LDA predicts that V$_{5}$C$_{2}$N$_{3}$ (space group R-3m, rhombohedral) (pressure: 8 GPa) has a V/N of 8.3 Å³ per atom.

SevenNet-l3i5 (machine-learned potential) gives Mn$_{2}$Ni$_{3}$Pd$_{3}$N$_{2}$ (space group P4mm, tetragonal) ([001] axis strained uniaxially by +1.6%) a V/N of 12.5 Å³ per atom.

r²SCAN gives In3Ga2P2As3 (space group R3m) (+1% biaxial strain in the (0001) plane, other dimensions held) (remark: doubtful: a control may not isolate what it is meant to, or may not be quite as described) a shortest center-to-vertex distance in the Ga coordination polyhedron of 2.455 Å.

r²SCAN gives NbZrPbBaO$_{6}$ (space group P4mm, tetragonal) (pressure: 5 GPa) an electronic density of states near the Fermi level (within about 0.2 eV) of 0.257 states/eV per atom.

PBEsol gives Ni2GaSb (space group Pmn21) (+2.4% uniaxial strain along [001], other dimensions held) a mean NN distance of 2.430 Å, a shortest center-to-vertex distance in the Ni coordination polyhedron of 2.395 Å and a maximum first-shell Ni–neighbour separation r$_{max}$ of 2.999 Å.

PET-OMat-S (machine-learned potential) gives Ta$_{2}$Hf (space group Fd-3m, cubic) a V/N of 19.9 Å³ per atom.

PBEsol gives TaNbCo6 (space group P4/mmm) (+2% uniaxial strain along [100], other dimensions held) an electronic density of states near the Fermi level (within about 0.2 eV) of 1.038 states/eV per atom, a strain-induced change in total energy of 5.536 meV/atom and a uniaxial stress (tension positive) of 7.793 GPa.

HSE06@PBE gives ordered Mg$_{0.5}$Hg$_{0.5}$Br$_{2}$ (space group P-4m2, tetragonal) a calculated direct band gap of 3.104 eV.

LDA predicts that GaBNP (space group P-6m2) has a V/N of 16.3 Å³ per atom.

PBEsol gives AlNO$_{4}$ (space group P3$_{1}$21, trigonal) (remark: doubtful) a directional harmonic mean hole mass ⟨1/m$_{h}$*⟩⁻¹ of 6.438 m_e.

MACE-MPA-0+D3(BJ) (machine-learned potential) predicts that ordered InSe$_{0.5}$S$_{0.5}$ (space group P3m1, trigonal) has an elastic stiffness c44 of 9.52 GPa.

PBEsol gives ordered InAs$_{0.5}$P$_{0.5}$ (space group P3m1, trigonal) (+1% isotropic strain within the (0001) plane) a V/N of 27.2 Å³ per atom.

r²SCAN predicts that Ti$_{2}$HfSiO$_{8}$ (space group Pm, monoclinic) ([010] axis strained uniaxially by +3%) has a V/N of 10.4 Å³ per atom.

LDA predicts that Ge$_{2}$ScGaTe$_{5}$ (space group P3m1, trigonal) has an electronic density of states near the Fermi level (within about 0.2 eV) of 0.403 states/eV per atom.

PBEsol gives Fe4Co4CN (space group P4/mmm) a mass density of 8.094 g/cm3, a mean NN distance of 1.987 Å, a unit-cell parameter a of 3.670 Å, a unit cell dimension c of 7.388 Å and an average distance from the Fe site to its 2 nearest neighbors of 1.841 Å.

GLLB-SC predicts that 2H β-GaSe (+2% isotropic strain within the (0001) plane) has a calculated energy band gap of 1.00 eV. Experimentally, unstrained GaSe (P63/mmc) has a band gap of 2.0 eV.

rVV10 gives HgSiSe$_{3}$ (space group Cm, monoclinic) (pressure: 1.5 GPa) a calculated energy band gap of 0.00 eV.

PBEsol predicts that Ti$_{3}$La$_{2}$Li$_{2}$O$_{10}$ (space group I4/mmm, tetragonal) (+2% isotropic strain within the (110) plane) has a V/N of 11.7 Å³ per atom.

PBEsol predicts that SnNb$_{3}$Ti$_{3}$Sb (space group R3, rhombohedral) has a formation energy per atom of -0.34 eV atom⁻¹.

optB86b-vdW predicts that Ru2Co (space group Fmmm) has an electronic density of states near the Fermi level (within about 0.2 eV) of 1.628 states/eV per atom, an avg. Fermi velocity v$_{F}$ of 3.345 10⁵ m/s, a degree of spin polarisation around E$_{F}$ of -13.66 % and a largest single-site spin moment (m$_{max}$) of 1.587 μB.

PBEsol gives Al$_{8}$Cu$_{3}$Pt (space group C222, orthorhombic) (-1% isotropic strain within the (100) plane) a maximum first-shell Cu–neighbour separation r$_{max}$ of 2.599 Å and an out-of-plane strain normal to (100) of 0.791 %.

GFN1-xTB (tight binding) predicts that ordered Si$_{0.5}$Ge$_{0.5}$ (space group Pmma, orthorhombic) (-0.5% isotropic strain within the (001) plane) has a frequency of the lowest Γ-point optical mode (negative values denote imaginary frequencies) of 82.65 cm⁻¹.

PBE predicts that MnTiBa$_{2}$O$_{6}$ (space group Fm-3m, cubic) (remark: not the ground state; doubtful) has an electron effective mass of 0.57 m_e.

r²SCAN predicts that SrB$_{6}$ (space group Pm-3m, cubic) (remark: doubtful: differences from other cells or methods may come from unequal k-meshes, smearings or other settings; without LO-TO splitting) has a highest Γ-point phonon frequency of 1214 cm⁻¹.